Calculated properties

crystal, symmetry, system, method, remark, magnetic moment per atom [μB/atom], measured
Na2CoFeF6, C2/m, "(110) surface plane, 8.9 Å thin film", DFT (r2SCAN), -, 0.70, -
MgFeClI2Br, -, two-dimensional structure, LAK, -, 0.67, -
TiVO4, P-421m, "(100) surface plane, 6.8 Å thin film", DFT (r2SCAN), -, 0.17, -
ZrVH4, R-3m, -, DFT-PBE, doubtful, 0.21, -
Ba2RuSnO6, Fm-3m, -, DFT-PBE, -, 0.22, -
L12 MnZn3, -, "(111) surface plane, 4.4 Å thin film", DFT-PBEsol, not the ground state, 0.81, -
Fe2PtPd, Pmmm, "(110) surface plane, 6.5 Å thin film", DFT-PBEsol, -, 1.72, -
Fe2Co, Fmmm, -, DFT-PBEsol, -, 2.23, -
WFeCo2P2, Pmn21, "(100) surface, 3.6 Å film", DFT-PBEsol, -, 0.45, -
NiAs-type CrSe, -, "(10-10) surface plane, 6.5 Å thin film", BLYP, not the ground state, 1.99, -
Mn3Ge, Pm-3m, "(111) surface plane, 8.3 Å thin film", DFT-PBEsol, doubtful, 1.31, -
CrMn3Te4, P-3m1, "(10-10) surface plane, 3.6 Å thin film", DFT-PBEsol, not the ground state; doubtful, 1.96, -
half-Heusler MnCoSb, F-43m, "(110) surface, 6.2 Å film", DFT-PBE, -, 1.38, -
MgCoO2, Pmn21, "(100) surface plane, 6.6 Å thin film", PBE0, not the ground state, 0.75, -
full-Heusler Co2FeSi, -, -, DFT-PBEsol, -, 1.32, saturation moment per atom = 1.488 μB (full Heusler L21)
VO2, -, "film with its surfaces parallel to the (100) planes, with a thickness of about 9 Å", DFT-PBEsol, -, 0.33, -
MnCoSi, Pnma, -, DFT (LDA), -, 0.83, -
ZnNi2O4 spinel, -, -, hybrid DFT (HSE06), -, 0.29, -
PdPt, -, "film with its surfaces parallel to the (101) planes, ~11 Å thick ({111} of the parent cubic lattice), outermost Pd replaced by Ni", DFT-PBE, -, 0.43, -
CoNiCuPd, Pmm2, -, DFT (r2SCAN), -, 0.71, -
FeCo2Ni2, -, "film with its surfaces parallel to the (100) planes, around 11 Å in thickness, indices relative to the ordered structure's axes", DFT (r2SCAN), -, 1.59, -
H2NiO2, P-3m1, -, HSE03, -, 0.40, -
CoNi2, P-3m1, "(0001) surface plane, 6.0 Å thin film", DFT (LDA), -, 1.06, -
LaMnAs, P4/nmm, "(100) surface plane, 6.0 Å thin film", DFT-PBEsol, -, 0.41, -